{"compound": "YSi2", "space_group": "P6/mmm", "expt.": "volume 17.53 Å³/atom (diffraction)", "method": "optB86b-vdW", "volume [Å³/atom]": 19.0}
{"compound": "TlCr5Se8", "space_group": "C2/m", "expt.": "volume 20.76 Å³/atom (diffraction)", "method": "DFT (PBE)", "volume [Å³/atom]": 21.3}
{"compound": "YbTe", "space_group": "Fm-3m", "expt.": "volume 32.25 Å³/atom (diffraction)", "method": "DFT (PBE)", "volume [Å³/atom]": 31.1}
{"compound": "CaF2 (calcium difluoride)", "space_group": "#225", "expt.": "volume 13.59 Å³/atom (diffraction)", "method": "B3LYP", "volume [Å³/atom]": 13.8}
{"compound": "L21 MnRu2Si", "method": "HSE06+D3", "volume [Å³/atom]": 12.3}
{"compound": "B2 GaRh", "expt.": "volume 13.55 Å³/atom (diffraction)", "method": "PET-OMat (a learned potential that was trained on PBE), at its own relaxed structure and not DFT's", "volume [Å³/atom]": 14.0}
{"compound": "scheelite gadolinium lithium fluoride", "method": "HSE06 hybrid DFT", "volume [Å³/atom]": 12.5}
{"compound": "rocksalt table salt", "expt.": "volume 22.43 Å³/atom (diffraction)", "method": "vdW-DF3-opt2", "volume [Å³/atom]": 21.9}
{"compound": "NiLu", "space_group": "#62", "method": "B3LYP", "volume [Å³/atom]": 19.3}
{"compound": "Ag4V2O7", "space_group": "Pbca", "method": "r2SCAN meta-GGA", "volume [Å³/atom]": 13.7}
{"compound": "Heusler Ni2NbGa", "space_group": "Fm-3m", "method": "r²SCAN+D4", "volume [Å³/atom]": 13.0}
{"compound": "wurtzite-derived beryllium silicon nitride", "expt.": "volume 8.36 Å³/atom (diffraction)", "method": "r²SCAN, at 300 K with vibrations", "volume [Å³/atom]": 8.4}
{"compound": "SrCd2Sb2", "space_group": "P-3m1", "expt.": "volume 30.04 Å³/atom (diffraction)", "method": "DFT (PBE)", "volume [Å³/atom]": 31.4}
{"compound": "NaCl-type ytterbium monophosphide", "expt.": "volume 21.39 Å³/atom (diffraction)", "method": "SCAN", "volume [Å³/atom]": 21.7}
{"compound": "marcasite-type ruthenium diphosphide", "space_group": "#58", "expt.": "volume 14.42 Å³/atom (diffraction)", "method": "vdW-DF3-opt2", "volume [Å³/atom]": 14.6}
{"compound": "In6S7 (hexaindium heptasulfide)", "space_group": "#11", "expt.": "volume 22.86 Å³/atom (diffraction)", "method": "revTPSS", "volume [Å³/atom]": 23.0}